Calculated properties

Nb2MnPt3 (space group #65) by r2SCAN meta-GGA => electronic density of states at the Fermi level N(EF) 0.58 per eV per atom
Y6CTe5 (space group #12) by r²SCAN+rVV10 => volume 27.0 Å³ per atom
KMnInF6 (space group #163) by r²SCAN+U => volume 17.0 Å³ per atom
Sm2(CN2)NCl (space group Cmmm) by r²SCAN shifted to the HSE06 gap => RI at 589 nm (along a) 2.24, refractive index nb at 589 nm 2.32, refractive index nc at 589 nm 2.19
Ti4C2SbSe (space group #187) by r2SCAN meta-GGA => EFG tensor eigenvalue Vzz for C 0.22 ×10²¹ V/m², EFG asymmetry parameter η at the C site 0.00, EFG tensor eigenvalue Vzz for Sb -25.9 ×10²¹ V/m², EFG asymmetry parameter η at the Sb site 0.00, magnitude of the Sb quadrupole coupling constant 340 MHz, highest Sb NQR frequency 102 MHz
Mo12PtSi3 (space group Pmmm) by r2SCAN meta-GGA => Mo–Mo nearest-neighbor distance 2.39 Å, Mo–Si nearest-neighbor distance 2.72 Å, Mo–Pt nearest-neighbor distance 2.76 Å
C14H18Cl2HgN2 (space group #117) by r²SCAN+rVV10 => ΔE(VB1–VB2) 0.00 eV
MnF2 (space group Fm-3m) by r²SCAN+U => E(VB) − E(VB−1) in the spin channel of the valence-band maximum 0.08 eV
LaAg3Ga (space group #8) by r2SCAN meta-GGA => lanthanum 5d density of states at the Fermi energy per eV per lanthanum atom 0.92, lanthanum 4f density of states at the Fermi energy per eV per lanthanum atom 0.093, silver 4d density of states at the Fermi energy per eV per silver atom 0.043, gallium 4s density of states at the Fermi energy per eV per gallium atom 0.044, gallium 4p density of states at the Fermi energy per eV per gallium atom 0.46
TaRh6Pt5 (space group #65) by r2SCAN meta-GGA => Re(ε) at 633 nm -17, ε″(633 nm) 28
La4RuZn (space group #216) by r2SCAN meta-GGA => Im ε_inter at ħω = 3 eV 13, Im ε_inter at ħω = 5 eV 5.7
Ba3Pt3In (space group #12) by r2SCAN meta-GGA => barium 5d density of states at the Fermi energy per eV per barium atom 0.43, platinum 5d density of states at the Fermi energy per eV per platinum atom 0.16, indium 5s density of states at the Fermi energy per eV per indium atom 0.059, indium 5p density of states at the Fermi energy per eV per indium atom 0.63
Mn2GaC (space group #166) by r2SCAN meta-GGA => L* value 81, a* -1, b* coordinate in CIELAB colour space 4, CIELAB chroma C* 4
C18H17FO4 (space group #2) by r²SCAN+rVV10 shifted to the HSE06 gap => 589 nm refractive index along an indicatrix axis inclined at 48° to b 1.58, 589 nm refractive index along an indicatrix axis inclined at 30° to a 1.96, refractive index at 589 nm at 42° to the c axis 2.78
YFeCuSi2 (space group #119) by r2SCAN meta-GGA => K0 123 GPa
NdPtIn (space group P-62m) by r2SCAN meta-GGA => shear elastic modulus 33.9 GPa, Young's modulus 91.5 GPa, Poisson's ratio 0.35, density 10.9 g/cm³, bulk modulus (K) 102 GPa, elastic anisotropy (universal index) 0.66
Ni3BrCl7 (space group Cm) by r²SCAN+U+rVV10 => theoretical energy gap 0.00 eV
La5Rh2Ge5 (space group #12) by r2SCAN meta-GGA => ΔEf -0.88 eV per atom
AgAs (space group P212121) by r2SCAN meta-GGA => number of electrons in occupied 4d states per Ag atom 9.8, silver 4d band centre (filled states only, Fermi level at zero) -4.74 eV, number of electrons in occupied 4s states per As atom 1.7, arsenic 4s band centre (filled states only, Fermi level at zero) -11.12 eV, number of electrons in occupied 4p states per As atom 3.6, arsenic 4p band centre (filled states only, Fermi level at zero) -3.53 eV
SrMgCu2Zn2 (space group P-3m1) by r2SCAN meta-GGA => EFG tensor eigenvalue Vzz for Sr -4.51 ×10²¹ V/m², EFG asymmetry parameter η at the Sr site 0.00, magnitude of the Sr quadrupole coupling constant 33.2 MHz, highest Sr NQR frequency 5.54 MHz, EFG tensor eigenvalue Vzz for Mg 1.07 ×10²¹ V/m², EFG asymmetry parameter η at the Mg site 0.00
SrCa2F7 (space group #12) by r2SCAN meta-GGA => EFG tensor eigenvalue Vzz for Sr -0.42 ×10²¹ V/m², EFG asymmetry parameter η at the Sr site 0.12, magnitude of the Sr quadrupole coupling constant 3.11 MHz, highest Sr NQR frequency 0.517 MHz, EFG tensor eigenvalue Vzz for Ca 1.08 ×10²¹ V/m², EFG asymmetry parameter η at the Ca site 0.09
Cs4EuMg3F12 (space group #166), 151Eu Mössbauer effect by r2SCAN meta-GGA => Eu isomer shift relative to EuF3 -14.7 mm/s, nuclear quadrupole coupling constant of europium 3.58 mm/s, EFG tensor eigenvalue Vzz for Eu 2.85 ×10²¹ V/m², EFG asymmetry parameter η at the Eu site 0.00
BaRh4Se8 (space group C2/m) by r²SCAN + SOC => valence-band spin-splitting energy 0.00 meV, valence-band spin-splitting coefficient α 0.00 eV Å, SOC-induced conduction-band spin splitting 0.00 meV, k-linear conduction-band spin-splitting coefficient 0.00 eV Å
Hf2CuN (space group Cmcm) by r2SCAN meta-GGA => bare Drude plasma energy 3.56 eV, lowest of the three principal unscreened plasma energies 2.70 eV, first (lowest) plasmon energy 15.85 eV, LSPR quality factor −ε′/ε″ (λ = 633 nm) 0.08, solar absorptance of an opaque sample 44 %, daylight transmittance of a 10 nm film 26 %
Y4Ga2O (space group #11) by r2SCAN meta-GGA => Y–O nearest-neighbor distance 2.19 Å, Y–Ga nearest-neighbor distance 2.96 Å
Sr14Sn3P12 (space group #146), 119Sn Mössbauer effect by r²SCAN+rVV10 => mean isomer shift δ with respect to CaSnO3 or SnO2 1.96 mm/s
BaCo2(PO4)2 (space group #147) by r²SCAN+U => me* (DOS) 7.6 m_e, effective density of states in the conduction band at room temperature 5.2e+20 per cm³, E(next same-spin CB) − E(lowest CB) 0.26 eV, valence-band hole effective mass 25 m_e, effective hole mass for density of states calculations 26 m_e, valence band effective density of states Nv at room temperature 3.3e+21 per cm³
V3Sn (space group #223) by r2SCAN meta-GGA (remark: With all its spins parallel, the crystal lies 55 meV per spin above this order in r2SCAN, which is far less than in the model. So its spins don't follow the model, and none of these values can be relied on) => mean-field critical temperature 1030 K, Weiss constant θ -2520 K, energy span of the magnon dispersion 497 meV, largest spin-wave velocity 130 km/s
MgRuIn (space group #63) by r2SCAN meta-GGA => ρ × λ (worst axis) 23.3 ×10⁻¹⁶ Ω m²
Ag2NiCl4 (space group #65) by HSE06 hybrid DFT => theoretical smallest direct gap 3.04 eV
C5H5N2NaO4 (space group #2) by r²SCAN+rVV10 => volume 10.2 Å³ per atom; vs lab value: volume = 10.53 Å³/atom (93 K, diffraction)
HfZrSi (space group #189) by r2SCAN meta-GGA => spectral extent of optical hyperbolicity 0.00 eV, average interband dielectric loss factor ε″ over the 800–2500 nm band 25